DFT results

When LiGe2 (R-3m, #166) (under uniaxial strain of +3% in the [0001] direction) is calculated with r2SCAN, the unit-cell edge length a is 3.918 Å, the ρ is 4.155 g/cm3, the mean nearest-neighbour (NN) spacing is 2.578 Å and the mean lateral strain ε_lat is -0.113 %. We ran HSE06 on K2PdHg2Cl8 (C2/m) (+3% biaxial strain in the (100) plane) and found that its unit-cell edge length a is 11.20 Å, its b-axis lattice constant is 7.120 Å, its c is 10.44 Å, its ρ is 3.592 g/cm3, its mean nearest-neighbour (NN) spacing is 2.461 Å and its distance from potassium to the closest atom in its first coordination shell is 3.295 Å. When hydrogen bromide phase III is calculated with r²SCAN+D3(BJ) (remark: doubtful), the unit-cell edge length a is 6.199 Å and the c is 5.404 Å. In experiments on it, a = 6.12, b = 5.44, c = 5.614 Å (diffraction, on the paper's own axes). When C16H11BrO (P21/c) is calculated with HSE06+D3, the unit-cell edge length a is 9.144 Å, the b-axis lattice constant is 8.182 Å, the c is 17.60 Å, the ρ is 1.616 g/cm3, the mean nearest-neighbour (NN) spacing is 1.176 Å and the interaxial angle β in the conventional cell is 110.9 deg. We ran r2SCAN on Zn8Se3Te5 (P3m1, #156) and found that its unit-cell edge length a is 4.200 Å, its c is 27.61 Å, its ρ is 5.503 g/cm3 and its mean nearest-neighbour (NN) spacing is 2.538 Å. When ZrMn6Ge6 (P6/mmm, #191) (120-degree spin ordering) is calculated with PBEsol, the unit-cell edge length a is 5.030 Å, the c is 7.980 Å, the ρ is 8.134 g/cm3 and the mean nearest-neighbour (NN) spacing is 2.495 Å. Measurements on ZrMn6Ge6 (P6/mmm) find a = 5.155, c = 8.126 Å (powder, X-ray diffraction). We ran rev-vdW-DF2 on ReTe2 (rhenium ditelluride) (P63/mmc, #194) and found that its unit-cell edge length a is 3.679 Å, its c is 13.33 Å, its ρ is 9.387 g/cm3, its mean nearest-neighbour (NN) spacing is 2.702 Å and its minimum nearest-neighbour distance for Re is 2.702 Å. In the lab, ReTe2 (orthorhombic, Pbca) shows a density of 9.712 g/cm³ (X-ray density). When HfIrGa5 (P4/mmm, #123) is calculated with r2SCAN, the unit-cell edge length a is 4.219 Å, the c is 6.628 Å, the ρ is 10.13 g/cm3 and the mean nearest-neighbour (NN) spacing is 2.617 Å. We ran PBEsol on U3O8 (triuranium octaoxide) (P-31m, #162) and found that its unit-cell edge length a is 6.401 Å, its c is 4.131 Å, its ρ is 9.541 g/cm3, its mean nearest-neighbour (NN) spacing is 2.118 Å, its distance from oxygen to the closest atom in its first coordination shell is 2.065 Å and its longest O–neighbour distance in the first coordination sphere is 2.658 Å. Experiment gives it a = 6.815, c = 4.136 Å (diffraction). Experiment gives U3O8 (α, Amm2) a density of 8.3 g/cm³ (theoretical density). When Ga5Al3Te3Se5 (P3m1) is calculated with HSE06+D3, the unit-cell edge length a is 3.876 Å, the c is 33.77 Å, the ρ is 4.563 g/cm3, the mean nearest-neighbour (NN) spacing is 2.501 Å, the distance from tellurium to the closest atom in its first coordination shell is 2.611 Å and the longest Te–neighbour distance in the first coordination sphere is 2.613 Å. We ran PBEsol on Fe3AlN4 (R3m) (+1.2% biaxial strain in the (0001) plane) and found that its unit-cell edge length a is 3.045 Å, its c is 28.79 Å, its ρ is 5.398 g/cm3, its mean nearest-neighbour (NN) spacing is 1.820 Å, its distance from aluminum to the closest atom in its first coordination shell is 1.841 Å and its longest Al–neighbour distance in the first coordination sphere is 1.952 Å. We ran r2SCAN on In4N3P (Cm, #8) (+0.8% isotropic strain within the (001) plane) and found that its unit-cell edge length a is 12.11 Å, its b-axis lattice constant is 7.446 Å, its c is 8.786 Å, its ρ is 6.140 g/cm3, its mean nearest-neighbour (NN) spacing is 2.225 Å and its distance from phosphorus to the closest atom in its first coordination shell is 2.444 Å. We ran r2SCAN on Pb4SnS3Se2 (I4/mmm, #139) (at 2 GPa) and found that its unit-cell edge length a is 4.221 Å, its c is 29.79 Å, its ρ is 7.519 g/cm3, its mean nearest-neighbour (NN) spacing is 2.937 Å, its distance from lead to the closest atom in its first coordination shell is 2.917 Å and its longest Pb–neighbour distance in the first coordination sphere is 3.069 Å. We ran PBEsol on L12 VPt3 and found that its unit-cell edge length a is 3.868 Å, its ρ is 18.25 g/cm3, its mean nearest-neighbour (NN) spacing is 2.735 Å, its distance from vanadium to the closest atom in its first coordination shell is 2.735 Å and its longest V–neighbour distance in the first coordination sphere is 2.735 Å. Measurements on it find a = 3.87 Å (diffraction). When C6H12N2O4 (P-1, #2) (at 1 GPa) is calculated with HSE06+D3, the unit-cell edge length a is 4.928 Å, the b-axis lattice constant is 5.512 Å, the c is 7.114 Å, the ρ is 1.572 g/cm3, the mean nearest-neighbour (NN) spacing is 1.113 Å and the distance from nitrogen to the closest atom in its first coordination shell is 1.028 Å. Experiment gives C6H12N2O4 (P-1) a = 5.068, b = 5.592, c = 7.247 Å (single crystal, 120 K, single-crystal X-ray diffraction, on the paper's own axes). When Ge2SnS3 (P-3m1, #164) is calculated with r2SCAN, the unit-cell edge length a is 3.901 Å, the c is 9.630 Å, the ρ is 4.711 g/cm3 and the mean nearest-neighbour (NN) spacing is 2.743 Å. We ran HSE06+D3 on C16H10ZnN4O2 (P-1, #2) (under uniaxial strain of -1.2% in the [100] direction) and found that its unit-cell edge length a is 3.818 Å, its b-axis lattice constant is 8.462 Å, its c is 10.46 Å, its ρ is 1.794 g/cm3, its mean nearest-neighbour (NN) spacing is 1.195 Å and its distance from hydrogen to the closest atom in its first coordination shell is 1.081 Å. We ran r2SCAN on In3Ga2BSb6 (P3m1, #156) (+1% isotropic strain within the (11-20) plane) and found that its unit-cell edge length a is 4.420 Å, its c is 21.94 Å, its ρ is 5.530 g/cm3, its mean nearest-neighbour (NN) spacing is 2.636 Å, its distance from indium to the closest atom in its first coordination shell is 2.774 Å and its longest In–neighbour distance in the first coordination sphere is 2.846 Å. When AlGa3O6 (R3, #146) (+2% isotropic strain within the (0001) plane) is calculated with r2SCAN, the unit-cell edge length a is 5.037 Å, the c is 13.17 Å, the ρ is 5.719 g/cm3, the mean nearest-neighbour (NN) spacing is 1.927 Å, the distance from aluminum to the closest atom in its first coordination shell is 1.899 Å and the longest Al–neighbour distance in the first coordination sphere is 1.981 Å. When Y2SnC (P63/mmc, #194) (under uniaxial strain of -1.2% in the [11-20] direction) is calculated with r2SCAN, the unit-cell edge length a is 3.636 Å, the c is 15.74 Å, the ρ is 5.732 g/cm3, the mean nearest-neighbour (NN) spacing is 2.691 Å, the distance from tin to the closest atom in its first coordination shell is 3.330 Å and the longest Sn–neighbour distance in the first coordination sphere is 3.636 Å. We ran PBEsol on LaPtGaSi (Cmcm, #63) and found that its unit-cell edge length a is 4.327 Å, its b-axis lattice constant is 17.21 Å, its c is 4.312 Å, its ρ is 8.932 g/cm3 and its mean nearest-neighbour (NN) spacing is 2.649 Å. When Ge5SSe3Te (R3m, #160) (R3m ordering, 29% unlike pairs) is calculated with r2SCAN, the unit-cell edge length a is 3.948 Å, the c is 53.12 Å, the ρ is 5.279 g/cm3 and the mean nearest-neighbour (NN) spacing is 2.642 Å. We ran r2SCAN on Ca2LaNbO6 (P21/c, #14) and found that its unit-cell edge length a is 5.653 Å, its b-axis lattice constant is 5.999 Å, its c is 9.957 Å, its ρ is 4.847 g/cm3, its mean nearest-neighbour (NN) spacing is 2.099 Å and its interaxial angle β in the conventional cell is 124.1 deg. We ran r2SCAN on Fe2Co3PtNi2 (Pmm2, #25) and found that its unit-cell edge length a is 3.498 Å, its b-axis lattice constant is 5.152 Å, its c is 5.187 Å, its ρ is 10.68 g/cm3 and its mean nearest-neighbour (NN) spacing is 2.502 Å. When Cu2TiSe2Te (Imm2, #44) (-1.5% isotropic strain within the (001) plane) is calculated with HSE06, the unit-cell edge length a is 4.039 Å, the b-axis lattice constant is 11.63 Å, the c is 5.992 Å, the ρ is 5.434 g/cm3, the mean nearest-neighbour (NN) spacing is 2.423 Å and the distance from copper to the closest atom in its first coordination shell is 2.424 Å. When Ba2Cu4Sn3Bi (P-4m2, #115) is calculated with r2SCAN, the unit-cell edge length a is 4.706 Å, the c is 10.88 Å, the ρ is 7.541 g/cm3, the mean nearest-neighbour (NN) spacing is 2.863 Å, the distance from barium to the closest atom in its first coordination shell is 3.502 Å and the longest Ba–neighbour distance in the first coordination sphere is 3.870 Å. When PdZnC4N4 (P42/mcm, #132) (at 3 GPa) is calculated with r2SCAN, the unit-cell edge length a is 4.818 Å, the c is 14.64 Å, the ρ is 2.696 g/cm3, the mean nearest-neighbour (NN) spacing is 1.313 Å and the mean distance d_avg of the 4 nearest atoms from the Pd site is 1.954 Å. When PdZnC4N4 (P42/mcm) at ambient pressure is measured, a = 5.372, c = 13.427 Å (single crystal, 291 K, single-crystal X-ray diffraction). When Mn2IrCo2PdGa2 (P-4m2, #115) (at 4 GPa) is calculated with r2SCAN, the unit-cell edge length a is 4.179 Å, the c is 5.867 Å, the ρ is 10.79 g/cm3, the mean nearest-neighbour (NN) spacing is 2.548 Å, the distance from gallium to the closest atom in its first coordination shell is 2.550 Å and the longest Ga–neighbour distance in the first coordination sphere is 2.555 Å. When Nb4Pd4Si3Ge (Pm, #6) (under uniaxial strain of -3.6% in the [010] direction) is calculated with r2SCAN, the unit-cell edge length a is 6.595 Å, the b-axis lattice constant is 3.626 Å, the c is 7.618 Å, the ρ is 8.698 g/cm3, the mean nearest-neighbour (NN) spacing is 2.505 Å and the distance from palladium to the closest atom in its first coordination shell is 2.385 Å. When YBiO4 (I41/amd) (-1.6% biaxial strain in the (001) plane) is calculated with r2SCAN, the unit-cell edge length a is 7.195 Å, the c is 7.070 Å, the ρ is 6.567 g/cm3, the mean nearest-neighbour (NN) spacing is 2.036 Å, the distance from oxygen to the closest atom in its first coordination shell is 1.992 Å and the longest O–neighbour distance in the first coordination sphere is 1.992 Å. We ran PBEsol on Ti2PtAl3 (P63/mmc, #194) (+2% isotropic strain within the (0001) plane) and found that its unit-cell edge length a is 5.245 Å, its c is 7.958 Å, its ρ is 6.513 g/cm3, its mean nearest-neighbour (NN) spacing is 2.629 Å, its distance from platinum to the closest atom in its first coordination shell is 2.526 Å and its longest Pt–neighbour distance in the first coordination sphere is 2.526 Å. When Cd2Sn2ZnSe5 (R3m, #160) is calculated with r2SCAN, the unit-cell edge length a is 4.055 Å, the c is 49.99 Å, the ρ is 6.455 g/cm3, the mean nearest-neighbour (NN) spacing is 2.847 Å, the distance from selenium to the closest atom in its first coordination shell is 2.725 Å and the longest Se–neighbour distance in the first coordination sphere is 2.974 Å.